Formula, Symmetry, experimental value, Functional, V/N [Å^3/atom]
monoclinic Al1 Ga5 Te6, "Cm, no. 8", -, HSE06+D3(BJ), 28.9
tetragonal Pd2 Pt1 Yb1, "P4/mmm, no. 123", -, DFT-LDA, 15.4
Ca2TiPb3O10, P-1, -, r²SCAN, 13.8
hexagonal As2 Cs4 K1 Rb1, "P6̄m2, no. 187", -, GGA-PBEsol, 43.5
tetragonal Mn3 Nb1 Ta1 Ti1, "I4/mmm, no. 139", -, GGA-PBEsol, 13.5
orthorhombic Co1 Ir3 Ti4, "Cmmm, no. 65", -, r²SCAN, 14.6
monoclinic As1 Ba2 Ga1 Sn1, "P2₁/m, no. 11", -, r²SCAN, 36.1
Ru2AlGa3, C2, -, GGA-PBEsol, 13.9
tetragonal Mg1 Se4 Si1 Tl2, "I4̄2m, no. 121", -, r²SCAN, 27.0
tetragonal Fe4 Ni5 Pd4, "I4/m, no. 87", -, GGA-PBEsol, 12.1
cubic Co1 V1, "Pm3̄m, no. 221", -, DFT-LDA, 11.3
monoclinic Cu2 Ge1 Se3 Te1 Zn1, "Cm, no. 8", -, r²SCAN, 23.1
A15 Nb₃Pb, -, volume = 18.96 Å³/atom (diffraction), PET-OMat-S (machine-learned potential), 19.5
trigonal As2 O6 Ra1, "P3̄1m, no. 162", -, PET-MAD-S 1.6 (machine-learned potential), 14.0
InBiS, C2/m, -, r2SCAN+D3(BJ)+SOC, 29.9
tetragonal Al4 Cu1 Ni1 Ru4, "P4/m, no. 83", -, PET-OMat-S (machine-learned potential), 13.2
CaLaGaS4, P21/m, -, GGA-PBEsol, 22.6
orthorhombic Ag4 Sr1, "Fmmm, no. 69", -, r²SCAN, 23.3
TiPtAu7, Imm2, -, r²SCAN, 17.2
Sr2CuCrO3S, P4/nmm, -, HSE, 14.7
monoclinic Al3 Se4 Te2 Tl3, "Cm, no. 8", -, r2SCAN+D3(BJ), 30.0
triclinic P4 S5 Se1, "P1, no. 1", -, HSE06+D3, 24.5
monoclinic O4 Ru1 Ti1, "P2₁/c, no. 14", -, MACE-MPA-0 (machine-learned potential), 10.8
triclinic Ba3 C4 Fe1, "P1̄, no. 2", -, GGA-PBEsol, 20.0
tetragonal Au5 La4 Y1, "P4/mmm, no. 123", -, r²SCAN, 26.0
monoclinic Cd1 K4 Pb1 Sn1 Zn1, "Cm, no. 8", -, GGA-PBEsol, 35.9
cubic Be1 Cd3 Se4, "P4̄3m, no. 215", -, LAK, 26.7
cubic W, "Pm3̄n, no. 223", volume = 16.42 Å³/atom (diffraction), MS-B86bl, 16.0
tetragonal Mo4 Rh1 V5, "P4/mmm, no. 123", -, r²SCAN, 14.2
wurtzite HgTe, P63mc, HgTe (F-43m): volume = 33.85 Å³/atom (diffraction), PET-OMAD-S (machine-learned potential), 34.6
tetragonal Hg1 Te5 Zn4, "I4̄m2, no. 119", -, GGA-PBEsol, 29.2
monoclinic Hf1 Se1 Te2, "Pm, no. 6", -, rVV10, 28.6